Computed values

Crystal & Space group & Case & Method & Remark & Result & experiment \\
\hline
InTaF8 & Cmmm & - & r2SCAN+rVV10 & - & volume per atom 13.0 Å3/atom & - \\
monoclinic PrCuS2 & P21/c & - & HSE06 & 4f levels left out & theoretical bandgap 2.04 eV & - \\
orthorhombic Hf3W5Se10Cl6F6 & Amm2 & - & r2SCAN+rVV10 & - & ρ 6.10 g/cm³; decomposition energy (negative if stable) 74 meV per atom; crystal binding energy relative to isolated atoms 5.20 eV/atom & - \\
hexagonal CuSiO3 & P-62m & - & r2SCAN+U+rVV10 & - & shear modulus of elasticity 36 GPa; Young's modulus E 93 GPa & - \\
tetragonal BaPd2Si2 & P4/mmm & (111)-oriented surface & r2SCAN & - & specific surface energy 0.78 J/m2 & - \\
triclinic BaSr3Be4F16 & P1 & - & HSE06 & - & theoretical bandgap 9.95 eV & - \\
tetragonal TaNbSn & P4/nmm & - & r2SCAN & - & theoretical bandgap 0.00 eV & - \\
SrZn6Pd7F42 & R-3 & - & r2SCAN0 & - & ρ 4.84 g/cm³ & - \\
tetragonal KLiRh2Pb5 & I4/mcm & face: (0 0 1) & a learned potential, on slabs that it relaxed and DFT didn't & - & Wulff-averaged surface energy from slabs optimized by a machine learning interatomic potential without DFT relaxation 0.56 J/m2; percentage area of the dominant form in the equilibrium habit, from slabs optimised with a machine-learned interatomic potential and not DFT 24 %; flatness of the equilibrium crystal shape from slabs relaxed with a machine-learning potential rather than DFT 1.21; elongation of the equilibrium crystal shape from slabs relaxed with a machine-learned potential rather than DFT 1; equilibrium morphology sphericity (slabs optimised by ML potential, not by DFT) 0.95; area fraction of {001} facets in the Wulff shape (MLIP-relaxed slabs, no DFT relaxation) 24 % & - \\
Ta3Sn & Pm-3n & - & PBEsol & - & ΔEf -0.08 eV/atom & - \\
rhombohedral Ca4TiSn3O12 & R-3 & - & HSE06 & - & theoretical bandgap 4.97 eV & - \\
tetragonal CsCa3SiAs & P-421m & - & r2SCAN & - & bulk modulus B 25 GPa & - \\
orthorhombic TaRuTe4 & Pmn21 & - & r2SCAN & - & ρ 8.04 g/cm³; decomposition energy (negative if stable) 17 meV per atom; crystal binding energy relative to isolated atoms 4.28 eV/atom; electronic density of states at the Fermi level N(EF) 0.42 per eV per atom & - \\
tetragonal Fe3Si & I4/mmm & - & r2SCAN & - & magnetic moment 1.85 μ_B/atom & Fe3Si (Fm-3m): saturation moment per atom = 1.2 μB (saturation magnetization) \\
tetragonal ordered SiTe1.25Se0.75 & I-4c2 & - & r2SCAN & - & bulk modulus B 11 GPa & - \\
hexagonal LaNi2Ir3 & P6/mmm & (11-22)-oriented surface, NM calculation & PBEsol & - & specific surface energy 2.45 J/m2 & - \\
PtCu3 & Pm-3m & (111) surface & r2SCAN & on (111), with the saddle 0.34 eV below the gas & H2S dissociation barrier starting from the gas-phase molecule at the r2SCAN level 0.00 eV & - \\
orthorhombic Pt4CuAl & Cmmm & (001)-oriented surface & r2SCAN & - & specific surface energy 2.08 J/m2 & - \\
monoclinic Y2ZnF8 & C2 & - & r2SCAN & - & volume per atom 13.4 Å3/atom & - \\
monoclinic RuOs3P8 & P2/m & - & an optimally tuned hybrid (PBE-based) & - & tuned short-range Fock exchange fraction α 8.8 %; WF spread Ω for the orbital used to tune the hybrid 2.54 Å² & - \\
triclinic Cd21NiSe22 & P-1 & - & HSE06 & - & magnetic moment 0.00 μ_B/atom & - \\
tetragonal Rh4Ga2Al3 & I4/mmm & (001)-oriented surface & r2SCAN & - & specific surface energy 0.92 J/m2 & - \\
rhombohedral Sc2NSe & R-3m & - & r2SCAN & - & magnetic moment 0.00 μ_B/atom & - \\
hexagonal YZrRe3Ir & P63mc & (0001)-oriented surface & r2SCAN & - & specific surface energy 2.48 J/m2 & - \\